{"compound": "chalcopyrite copper aluminum telluride", "method": "HSE06", "calculated smallest direct gap [eV]": 1.935, "measured": "band gap 2.06 eV (chalcopyrite, 300 K)"}
{"compound": "HfTiCo3GeSi3", "space_group": "Pm", "method": "rSCAN", "density of states within about 0.4 eV of the Fermi level [states/eV per atom]": 0.618}
{"compound": "cubic dititanium carbide", "system": "neutral v_Ti, 24-site supercell", "method": "PBE", "mean outward shift of the defect site's first shell of neighbours [Å]": 0.067, "largest shift of a host atom [Å]": 0.068}
{"compound": "CaGaGeH", "space_group": "P3m1, No. 156", "system": "(11-20)-oriented surface, d_slab = 8.3 Å", "method": "PET-OMat-S (machine-learned potential)", "surface energy [J/m²]": 0.7}
{"compound": "intermetallic WMo", "space_group": "Imma, No. 74", "system": "(001)-oriented surface, d_slab = 17.8 Å", "method": "PBE", "density of states within about 0.2 eV of the Fermi level [states/eV per atom]": 0.631}
{"compound": "tetragonal thallium indium ditelluride", "method": "PET-OMat-S (machine-learned potential)", "energy of formation [eV per atom]": -0.4}
{"compound": "MoTe2 (molybdenum ditelluride)", "system": "neutral Te_Mo in a sheet, 36-atom host supercell, Te-rich regime", "method": "SevenNet-0 (machine-learned potential)", "defect formation energy [eV]": 0.5}
{"compound": "intermetallic YCoGa5", "space_group": "P4/mmm, No. 123", "system": "Fe_Co, 1 of 4 replaced", "method": "PET-OMat-S (machine-learned potential)", "substitution energy [eV]": 0.4}
{"compound": "TaNb", "space_group": "Cmmm", "system": "(010) surface, 18.5 Å film", "method": "r2SCAN", "work function [eV]": 4.7}
{"compound": "Al7GaTe3Se3S2", "space_group": "Pm", "method": "r2SCAN", "mean electron mass [electron masses]": 0.58}
{"compound": "MgSiO3", "space_group": "R3c", "method": "PBE", "lowest optical phonon at the zone centre (negative if imaginary) [cm⁻¹]": 269.6, "mean electronic relative permittivity": 3.384, "long-wavelength refractive index (mean over directions)": 1.840, "birefringence (extraordinary less ordinary index)": 0.011, "measured": "MgSiO3 (Pbca): electronic permittivity 2.76 (along a, 60 K, polarised infrared reflectance); MgSiO3 (enstatite): refractive index 1.66 (at 589 nm, single listed value); MgSiO3 (enstatite, Pbca): size of the birefringence 0.01 (at 589 nm)"}
{"compound": "ZrNb2Mo3C6 (zirconium niobium molybdenum carbide)", "space_group": "P2/m, No. 10", "method": "PBE", "density of states within about 0.4 eV of the Fermi level [states/eV per atom]": 0.432}
{"compound": "YbSi (ytterbium silicide)", "space_group": "Cmcm, No. 63", "system": "(001)-oriented surface, d_slab = 5.8 Å", "method": "r2SCAN+rVV10", "work function [eV]": 3.6}
{"compound": "MgZn4O5 (magnesium zinc oxide)", "space_group": "Imm2, No. 44", "system": "neutral v_Zn (site 1 of 2), 30-site supercell", "method": "PBEsol", "mean outward shift of the defect site's first shell of neighbours [Å]": 0.211, "largest shift of a host atom [Å]": 0.248}
{"compound": "K2La2ZrSn3O12", "space_group": "I4mm, No. 107", "method": "PBE0+D3(BJ)-ATM", "calculated band gap [eV]": 4.8}
{"compound": "diamond-cubic germanium", "space_group": "Fd-3m, No. 227", "method": "PBE", "volume [Å³ per atom]": 24, "measured": "volume 22.63 Å³/atom (298 K, diffraction)"}